| formula | symmetry | case | method | remark | result | observed |
|---|---|---|---|---|---|---|
| Sn4HfS4Se6 | P3m1, No. 156 | - | r2SCAN0 | - | calculated electronic band gap 2.3 eV | - |
| SnSi5C6 | P3m1, No. 156 | -1.6% biaxial strain in the (0001) plane | PET-OMat-S+D3(BJ) (machine-learned potential) | - | volume per atom 11 Å³/atom | - |
| Ru2N | P63/mmc, No. 194 | - | LDA | - | calculated electronic band gap 0.0 eV | - |
| CaMnTe2O8 | C2/m, No. 12 | - | HSE06 | - | largest single-site spin moment (m_max) 2.729 μ_B | - |
| MgRu2Ge2 | I4/mmm | - | PBEsol | - | N(E) within ~0.2 eV of EF 0.254 states/eV per atom; polycrystalline shear modulus in the Voigt-Reuss-Hill approximation 34.42 GPa; Hill-averaged Young's modulus 95.46 GPa; C11 182.7 GPa; C12 130.0 GPa; C13 107.7 GPa | - |
| V5WC3 | P3m1, No. 156 | - | PBEsol | - | bulk modulus K 252 GPa | - |
| LiTaIrAl | F-43m, No. 216 | - | HSE06 | - | calculated electronic band gap 1.1 eV | - |
| Ba2GeSe4 | Ama2 | -1.6% biaxial strain in the (001) plane | PBEsol | - | minimum optical phonon frequency ω_min at the Γ point (imaginary modes negative) 29.40 cm-1; ε∞ (isotropic average) 6.417; mean long-wavelength refractive index 2.533 | - |
| MgWSe4 | C2/c, No. 15 | - | r2SCAN | doubtful: the gap is so narrow that the bands may be inverted | average electron effective mass 0.76 m_0 | - |
| Sn3Ge2CPb2 | R3m, No. 160 | - | PET-MAD-S 1.6 (machine-learned potential) | - | bulk modulus K 44 GPa | - |
| MnCr2Se4 | P-1, No. 2 | -3% biaxial strain in the (001) plane | SCAN+rVV10 | - | magnetic moment per atom 0.0 μB/atom | - |
| Cd5SeTe4 | Imm2 | - | vdW-DF-cx | - | calculated lowest direct band-gap energy E_dir 0.471 eV | Cd5SeTe4 (alloy, F-43m): band gap 1.43 eV (photoluminescence) |
| HfSnO4 | I41/amd, No. 141 | - | HSE06 | - | calculated electronic band gap 4.2 eV | - |
| CsSbTe2 | R3m, No. 160 | - | PBEsol | - | C33 51.56 GPa; C44 17.66 GPa; VRH Poisson's ratio 0.279; longitudinal acoustic velocity (polycrystalline average) 2.916 km/s; polycrystalline shear wave velocity 1.615 km/s; θD from the mean sound velocity 159.3 K | - |
| ZrAu2Al | Fm-3m, No. 225 | - | LDA | - | volume per atom 17 Å³/atom | - |
| Nb3V2Zn | Cmmm | - | PET-OMAD-S (machine-learned potential) | - | bulk modulus K 154 GPa | - |
| Y2Ir2In | Immm, No. 71 | +1.5% biaxial strain in the (100) plane | MS-PBEl | - | volume per atom 22 Å³/atom | - |
| Hf3Ti2In | Cmmm, No. 65 | at 3 GPa | r2SCAN | - | N(E) within ~0.2 eV of EF 1.111 states/eV per atom | - |
| Ti2Ta | Cmcm, No. 63 | on the lattice of Ti2V | r2SCAN | - | N(E) within ~0.2 eV of EF 0.995 states/eV per atom | - |
| Tl2MnSnTe4 | I-42m, No. 121 | - | r2SCAN+rVV10 | - | magnetic moment per atom 0.0 μB/atom | - |
| K3TaTe4 | I-43m, No. 217 | - | r2SCAN0 | - | calculated lowest direct band-gap energy E_dir 2.787 eV | - |
| ZrTi3B4 | Pmm2 | - | PBEsol | without LO-TO splitting | highest-frequency Γ mode without LO–TO splitting 783 cm-1 | - |
| CoPt3Al4 | R3, No. 146 | - | EAM (force field) | - | minimum optical phonon frequency ω_min at the Γ point (imaginary modes negative) 52.87 cm-1 | - |
| CoSi2 | I4/mcm, No. 140 | at 4.5 GPa | PBEsol+DMFT | - | max. long-lived d moment (PM state) 0.073 μ_B; instantaneous d-shell moment (maximum over sites) 1.312 μ_B; quasiparticle mass renormalisation 1.147 | - |